Computed values

crystal	symmetry	case	functional	mean atomic volume [Å³/atom]	observed
anatase TiO2	I41/amd	at 4 GPa	PET-OMAD-S (machine-learned potential)	11.1	TiO2 (I41/amd) at ambient pressure: volume = 11.37 Å³/atom (298 K, diffraction)
InGaSSe	Pm	-0.75% uniaxial strain along [100]	PBE+D3(BJ)	25.2	-
PbZnSSe	P3m1	-	DFT-PBE	29.0	-
Mg3Cd2Zn3Se8	Cmm2	-	DFT-PBEsol	25.2	-
wurtzite ZnSe	-	-	CHGNet 0.3.0 (machine-learned potential)	23.7	volume = 22.39 Å³/atom (diffraction)
ZrTaNbN3	C2/c	-	DFT (LDA)	10.8	-
LiFeSb	P4/nmm	-	DFT-PBEsol	16.6	-
monoclinic HfO2	P21/c	-2.25% biaxial strain in the (001) plane	DFT (r2SCAN)	11.1	unstrained HfO2 (P21/c): volume = 11.53 Å³/atom (diffraction)
6H-SiC	-	-2% biaxial strain in the (0001) plane	Tersoff (force field)	10.0	unstrained SiC (6-layer polytype, P63mc): volume = 10.36 Å³/atom (diffraction)
CrI2	P21	-	r2SCAN+D3(BJ)	33.3	CrI2 (Cmc21): volume = 33.43 Å³/atom (diffraction)
TaN	P63/mmc	-	PET-MAD-S 1.6 (machine-learned potential)	10.7	volume = 9.89 Å³/atom (diffraction)
Cd5ZnO6	P-3m1	-	MACE-MPA-0 (machine-learned potential)	13.0	-
ZrTiO4	I-4m2	-0.5% uniaxial strain along [110]	rigid-ion Morse (force field)	12.9	-
Y6ScInN8	C2/m	+1% biaxial strain in the (001) plane	PET-OMat-S (machine-learned potential)	14.3	-
zinc-blende GaSb	F-43m	-	PET-OMat-S+D3(BJ) (machine-learned potential)	28.8	-
Cd2SeTe	P3m1	+0.8% biaxial strain in the (0001) plane	DFT-PBEsol	31.2	-
Sc3Al2N5	R-3m	-1.5% uniaxial strain along [0001]	DFT-PBEsol	9.9	-
LiPd2Sn	Fm-3m	-	DFT (LDA)	15.0	volume = 15.36 Å³/atom (diffraction)
anti-CdCl2-type Cs2O	R-3m	-	DFT-PBEsol	33.8	volume = 33.10 Å³/atom (diffraction)
stishovite (SiO2)	P42/mnm	at 2 GPa	DFT (LDA)	7.6	SiO2 (P42/mnm) at ambient pressure: volume = 7.76 Å³/atom (diffraction)
LaTiAl2O6	P-3m1	-	DFT-PBE	11.9	-
ferroelectric LiTaO3	R3c	-	CHGNet 0.3.0 (machine-learned potential)	10.9	volume = 10.56 Å³/atom (diffraction)
MgZn2O3	P63mc	-	DFT-PBE	12.3	-
Sn3SiO8	Immm	-	MACE-MPA-0+D3(BJ) (machine-learned potential)	11.2	-